crystal  symmetry  method  result  observed
Zn3BeS4  I-42m  r²SCAN  degree of cancellation of the positive thermal expansivity contribution by negative-γ phonon modes at T = 300 K (r2SCAN meta-GGA) 3 %; mean linear thermal expansion coefficient at 300 K within the full quasi-harmonic approximation (r2SCAN) 7.5 ppm/K; absolute deviation of the average CLTE at 300 K from 17 × 10⁻⁶/K, calculated with r²SCAN 9.7 ppm/K  -
tellurium-I  -  r²SCAN+rVV10  degree of cancellation of the positive thermal expansivity contribution by negative-γ phonon modes at T = 300 K (r2SCAN meta-GGA) 11 %  -
Ni6Al2B  Fm-3m  r²SCAN  degree of cancellation of the positive thermal expansivity contribution by negative-γ phonon modes at T = 300 K (r2SCAN meta-GGA) 0.00 %; mean linear thermal expansion coefficient at 300 K within the full quasi-harmonic approximation (r2SCAN) 10.4 ppm/K; r2SCAN-estimated thermal pressure coefficient αK_T at high temperature 6.83 MPa/K  -
Fe3Ni2  P4/mmm  r²SCAN  degree of cancellation of the positive thermal expansivity contribution by negative-γ phonon modes at T = 300 K (r2SCAN meta-GGA) 0.00 %; mean linear thermal expansion coefficient at 300 K within the full quasi-harmonic approximation (r2SCAN) 13.9 ppm/K; absolute deviation of the average CLTE at 300 K from 21 × 10⁻⁶/K, calculated with r²SCAN 8.1 ppm/K  -
YZrFe4  F-43m  r²SCAN  degree of cancellation of the positive thermal expansivity contribution by negative-γ phonon modes at T = 300 K (r2SCAN meta-GGA) 0.00 %; mean linear thermal expansion coefficient at 300 K within the full quasi-harmonic approximation (r2SCAN) 9.7 ppm/K  -
ordered Mg0.5Zn0.5O  Pmc21  r²SCAN  degree of cancellation of the positive thermal expansivity contribution by negative-γ phonon modes at T = 300 K (r2SCAN meta-GGA) 17 %; mean linear thermal expansion coefficient at 300 K within the full quasi-harmonic approximation (r2SCAN) 4.7 ppm/K; thermoelastic relaxation strength at 300 K (r2SCAN) 2.91 parts per thousand  -
MgCoNi  Amm2  r²SCAN  degree of cancellation of the positive thermal expansivity contribution by negative-γ phonon modes at T = 300 K (r2SCAN meta-GGA) 0.00 %; mean linear thermal expansion coefficient at 300 K within the full quasi-harmonic approximation (r2SCAN) 13.5 ppm/K; thermal mismatch stress per kelvin on silicon (r2SCAN thermal expansion) 2.27 MPa/K  -
spinel Cu2GeO4  -  r²SCAN  degree of cancellation of the positive thermal expansivity contribution by negative-γ phonon modes at T = 300 K (r2SCAN meta-GGA) 1 %; mean linear thermal expansion coefficient at 300 K within the full quasi-harmonic approximation (r2SCAN) 9.8 ppm/K; r2SCAN mismatch in mean coefficient of linear thermal expansion from 300 to 1000 K against a target of 11 × 10⁻⁶/K 1.59 ppm/K  -
gamma-Ca2SiO4  Pnma  r²SCAN  degree of cancellation of the positive thermal expansivity contribution by negative-γ phonon modes at T = 300 K (r2SCAN meta-GGA) 7 %; mean linear thermal expansion coefficient at 300 K within the full quasi-harmonic approximation (r2SCAN) 8.2 ppm/K; absolute difference between the r2SCAN mean linear thermal expansion coefficient from 300 to 1000 K and 5 × 10⁻⁶/K 4.4 ppm/K  Ca2SiO4 (P21/c): linear thermal expansion coefficient 14.1 10⁻⁶/K (295 to 923 K, high-temperature powder X-ray diffraction at ambient pressure)
Ni19Ge12  C2  r²SCAN  degree of cancellation of the positive thermal expansivity contribution by negative-γ phonon modes at T = 300 K (r2SCAN meta-GGA) 0.00 %; mean linear thermal expansion coefficient at 300 K within the full quasi-harmonic approximation (r2SCAN) 13.4 ppm/K  -
CaCu5-type ThNi5  -  r²SCAN  degree of cancellation of the positive thermal expansivity contribution by negative-γ phonon modes at T = 300 K (r2SCAN meta-GGA) 0.00 %; mean linear thermal expansion coefficient at 300 K within the full quasi-harmonic approximation (r2SCAN) 10.2 ppm/K  -
magnesium metaniobate  Pbcn  r²SCAN  degree of cancellation of the positive thermal expansivity contribution by negative-γ phonon modes at T = 300 K (r2SCAN meta-GGA) 1 %; mean linear thermal expansion coefficient at 300 K within the full quasi-harmonic approximation (r2SCAN) 6.4 ppm/K; thermoelastic relaxation strength at 300 K (r2SCAN) 5.73 parts per thousand  -
Y4Ni3Zn  Pmm2  r²SCAN  degree of cancellation of the positive thermal expansivity contribution by negative-γ phonon modes at T = 300 K (r2SCAN meta-GGA) 0.00 %; mean linear thermal expansion coefficient at 300 K within the full quasi-harmonic approximation (r2SCAN) 12.8 ppm/K  -
YTi4N6  Cmcm  r²SCAN  degree of cancellation of the positive thermal expansivity contribution by negative-γ phonon modes at T = 300 K (r2SCAN meta-GGA) 0.00 %; mean linear thermal expansion coefficient at 300 K within the full quasi-harmonic approximation (r2SCAN) 7.9 ppm/K  -
Zr2TcCo  Fm-3m  r²SCAN  degree of cancellation of the positive thermal expansivity contribution by negative-γ phonon modes at T = 300 K (r2SCAN meta-GGA) 0.00 %; mean linear thermal expansion coefficient at 300 K within the full quasi-harmonic approximation (r2SCAN) 7.4 ppm/K  -
BaSr2MgSi2O8  P-3m1  r²SCAN  degree of cancellation of the positive thermal expansivity contribution by negative-γ phonon modes at T = 300 K (r2SCAN meta-GGA) 0.00 %; mean linear thermal expansion coefficient at 300 K within the full quasi-harmonic approximation (r2SCAN) 13.5 ppm/K; absolute difference between the r2SCAN mean linear thermal expansion coefficient from 300 to 1000 K and 5 × 10⁻⁶/K 8.81 ppm/K  -